NaCaScO3 (space group C2) was studied in r2SCAN, where its E$_f$ equals -3.12 eV/atom.
Within r²SCAN+rVV10, RbLiHg2Br6 (space group P1) is found to have a B$_0$ of 14 GPa.
monoclinic B$_4$O$_5$S (space group Cc) was studied in PBE, where its net magnetic moment μ equals 0.00 μB/atom.
orthorhombic K$_3$NaPd$_2$Te$_4$ (space group Pmm2) was studied in r2SCAN, where its ρ$_{calc}$ equals 4.55 g/cm^3, its decomposition energy (negative if stable) equals 21 meV per atom and its cohesive energy E$_c$ equals 2.99 eV/atom.
When Ca2MnAlO5 (Ima2) is measured, the volume is 11.87 Å³/atom (diffraction). orthorhombic Ca$_2$MnAlO$_5$ (space group Ima2) was studied in r2SCAN, where its volume equals 11.9 Å^3/atom.
Within r2SCAN, NH4Cl (space group P-43m) is found to have a net magnetic moment μ of 0.00 μB/atom.
Within r2SCAN, hexagonal Hf$_5$NiSb$_3$ (space group P6$_3$/mcm) is found to have an E$_f$ of -0.58 eV/atom.
Within PBE, orthorhombic Er$_2$Ir$_3$Si$_5$ (space group Ibam) (remark: 4f moments left out) is found to have a net magnetic moment μ of 0.00 μB/atom.
tetragonal In$_2$ZrF$_6$ (space group I4$_1$) was studied in PBE, where its volume equals 30.3 Å^3/atom.
triclinic ruthenium tetraphosphide (space group P-1) was studied in r²SCAN+rVV10, where its E$_f$ equals -0.53 eV/atom.
tetragonal CsKTl$_2$S$_4$ (space group I422) was studied in r2SCAN, where its ρ$_{calc}$ equals 5.02 g/cm^3, its decomposition energy (negative if stable) equals 40 meV per atom and its cohesive energy E$_c$ equals 2.96 eV/atom.
Within PBEsol, harmonic, tetragonal NaInTe$_2$ (space group I4/mcm) (element: Na) is found to have a lowest zone-centre optic phonon wavenumber calculated with PBEsol (negative when imaginary) of 46 cm^-1, a highest Γ-point phonon frequency without LO-TO splitting (PBEsol) of 188 cm^-1, a lowest cell-doubling zone-boundary phonon frequency from PBEsol (imaginary frequencies given as negative) of 25 cm^-1, a largest imaginary phonon frequency from PBEsol (shown as negative, 0 if none) of 0 cm^-1, a maximum lattice vibrational frequency at the PBEsol level of 194 cm^-1 and a PBEsol mean phonon frequency ⟨ω⟩ of 93 cm^-1.
tetragonal MgOsSi (space group P4/nmm) (spin-unpolarized) was studied in r2SCAN, where its calculated energy gap equals 0.00 eV.
orthorhombic CeScOs$_2$Si$_4$ (space group Immm) was studied in PBE, where its E$_f$ equals -0.65 eV/atom.
Within r²SCAN+U+V (U and V by linear response), α-molybdenum trichloride (element: Mo) is found to have a maximum local magnetic moment (r2SCAN+U+V) of 2.16 Bohr magnetons.
Na2TcF6 (space group P-3m1) was studied in r2SCAN, where its calculated E$_g$^dir equals 2.82 eV.
Within r2SCAN, cubic V$_6$IrSb (space group Pm-3) is found to have a G of 95 GPa and an E of 249 GPa.
Within PBEsol+DMFT at 600 K with a fixed double counting, paramagnetic, NiV2Se4 (space group C2/m) (double counting: fixed, kelvin: 600) is found to have a charge gap of the paramagnetic DMFT solution of 0.0 eV, a DMFT mass renormalization of 2.8, a DMFT-calculated electronic heat capacity coefficient per f.u. of 53.3 mJ/(mol K²), a largest long-lived local moment along one axis in paramagnetic DMFT of 1.5 Bohr magnetons and a largest unscreened (instantaneous) local moment along one axis within DMFT of 2.29 Bohr magnetons.
Within r2SCAN, CoNiAs2 (space group P-3m1) is found to have an E$_f$ of -0.22 eV/atom.
Within HSEsol, rhombohedral cadmium aluminum selenide (space group R-3m) is found to have a net magnetic moment μ of 0.00 μB/atom.
Within PBE, trigonal Cd$_2$AuGaO$_4$ (space group P-3m1) is found to have a net magnetic moment μ of 0.02 μB/atom.
Within r²SCAN+rVV10, hexagonal SrAgAs (space group P6$_3$/mmc) is found to have a net magnetic moment μ of 0.00 μB/atom.
tetragonal VCrPt$_2$ (space group P4/mmm) was studied in PBEsol, where its net magnetic moment μ equals 0.00 μB/atom.
Within r2SCAN, Li2TiO3 (space group Fddd) is found to have a net magnetic moment μ of 0.00 μB/atom.